DFT results

[HSE] beta-Ga₂Se₃ (space group Cc, no. 9), -0.5% uniaxial strain along [010]: a-axis lattice constant = 6.746 Å, cell length b = 11.79 Å, cell parameter along the c axis = 6.706 Å, calculated density = 4.947 g/cm^3, mean nearest-neighbour (NN) spacing = 2.385 Å, minimum first-shell coordination distance d_min of Ga = 2.336 Å [measured: Ga2Se3 (Cc): a = 6.66 Å (diffraction structure determination, on the paper's own axes)]
[GGA-PBEsol] MnNi₂Co (space group I4/mmm, no. 139) (remark: without LO-TO splitting): top zone-centre optical mode = 300 1/cm
[v2-sregTM] TiRuO₃ (space group R-3m, no. 166): mean density of states in a window of roughly ±0.2 eV centred on EF = 0.533 states/eV per atom, maximum spin magnetic moment on a single atom = 0.000 μB
[HSE06+D3(BJ)] C32H16O6 (space group P21/c), at 2 GPa: calculated band gap = 1.53 eV
[r²SCAN+rVV10] MgCdPb2O4 (space group Pmm2), on the lattice of MgCdSn2O4: strong-absorption onset (α = 10 μm⁻¹) = 1.700 eV, reflectance at 589 nm = 27.72 %, index of refraction at 589 nm = 2.954, 589 nm extinction coefficient = 0.845, index of refraction at 193 nm = 1.610, 193 nm extinction coefficient = 1.121
[r²SCAN+SOC] C₁₀H₁₀At₂N₂Pd (space group C2/m, no. 12): directionally averaged hole effective mass (harmonic mean) = 1.534 m_e
[HSE] Ni₃Pt₅Si₄ (space group C2, no. 5): calculated band gap = 0.00 eV
[GGA-PBEsol] KNaSe (space group P4/nmm, no. 129): lowest zone-center optical phonon frequency (negative if imaginary) = 80.30 1/cm
[r²SCAN] Al₆AsP₅ (space group Cm, no. 8), -1% uniaxial strain along [001]: maximum first-shell bond length around arsenic = 2.437 Å, mean ε_trans = 0.253 %
[r²SCAN+D3(BJ)] Sn₃S₃Se₂Te (space group P3m1, no. 156), -1.6% biaxial strain in the (0001) plane: relative change in the (0001) interplanar spacing = 1.250 %
[LDA] GeTeF₆ (space group R-3, no. 148), at 15 GPa: directionally averaged hole effective mass (harmonic mean) = 0.778 m_e
[GGA-PBEsol] Y₆WO₁₂ (space group R-3, no. 148), -1% uniaxial strain along [0001] (remark: doubtful): directionally averaged hole effective mass (harmonic mean) = 2.107 m_e
[PBEsol+D3(BJ)] La₂STeH₂ (space group P-3m1, no. 164), +3% uniaxial strain along [1-100], other dimensions held: electron band mass = 0.36 m_e
[r²SCAN+D3(BJ)] HgN₃ (space group P2₁/c, no. 14), at 1 GPa (remark: doubtful): directionally averaged hole effective mass (harmonic mean) = 0.694 m_e
[GGA-PBEsol] YFeO3 (space group R-3c) (remark: doubtful): volume = 10.4 A^3/atom [measured: YFeO3 (Pnma): volume = 11.19 Å³/atom (diffraction)]
[LDA] Si2HCl5 (space group P21/c), +3.6% uniaxial strain along [001]: calculated band gap = 4.65 eV
[B3PW91] NaAlCr₂O₈ (space group C2/m, no. 12): calculated lowest direct band-gap energy E_dir = 4.005 eV
[HSE] H₂V₂O₅ (space group C2/m, no. 12): maximum spin magnetic moment on a single atom = 1.012 μB
[r²SCAN] NbPdSi (space group Pnma, no. 62), -2.4% biaxial strain in the (010) plane: maximum first-shell bond length around palladium = 2.463 Å, relative change in the (010) interplanar spacing = 2.968 %
[r²SCAN+SOC] Zr2AlC MAX phase (space group P63/mmc): calculated band gap = 0.00 eV
[r²SCAN] Y3Sc3AsSe5 (space group Cm): ⟨dNN⟩ (Se site, 6-fold coordination) = 2.839 Å
[r²SCAN] BaSrHf₂O₆ (space group Fm-3m, no. 225): volume = 14.3 A^3/atom
[GGA-PBEsol] Li2BrI (space group P4/mmm) (remark: doubtful): directionally averaged hole effective mass (harmonic mean) = 0.836 m_e
[r²SCAN] Sc₂IrAgAl₄ (space group Amm2, no. 38): a-axis lattice constant = 6.804 Å, cell length b = 4.196 Å, cell parameter along the c axis = 9.822 Å, calculated density = 5.896 g/cm^3, mean nearest-neighbour (NN) spacing = 2.602 Å, minimum first-shell coordination distance d_min of Sc = 2.752 Å
[OFR2] InGa₃N₂As₂ (space group Cm, no. 8), at 3 GPa: volume = 17.0 A^3/atom
[r²SCAN+D3(BJ)] Ca2FeO3Cl (space group P4/nmm): a-axis lattice constant = 3.825 Å, cell parameter along the c axis = 13.55 Å, calculated density = 3.676 g/cm^3, mean nearest-neighbour (NN) spacing = 2.176 Å [measured: a = 3.839, c = 13.673 Å]
[PET-OMat-S+D3(BJ) (machine-learned potential)] dry ice (CO₂), at 1.5 GPa: volume = 13.4 A^3/atom [measured: CO2 (Pa-3) at ambient pressure: volume = 14.82 Å³/atom (150 K, diffraction)]
[r²SCAN] Zr₂Mo₃WO₁₆ (space group P1, no. 1), +1% biaxial strain in the (001) plane, other dimensions held: electron band mass = 1.84 m_e
[r²SCAN] Cu₂AlGaSSe₃ (space group P1, no. 1): shear sound speed (polycrystalline) = 2.610 km s⁻¹, elastic-constant Debye temperature TD = 315.6 K
[HSE] CsAlS2 (space group C2/c): calculated lowest direct band-gap energy E_dir = 4.511 eV, directionally averaged hole effective mass (harmonic mean) = 1.899 m_e
[GGA-PBEsol] LaLuO₃ (space group P3m1, no. 156), +0.75% uniaxial strain along [11-20]: total (electronic + ionic) dielectric constant = 21.1 [measured: unstrained LaLuO3 (perovskite, Pnma): static permittivity = 22 (single crystal)]
[r²SCAN-L] NaFeP (space group P4/nmm), at 1.5 GPa: volume = 15.3 A^3/atom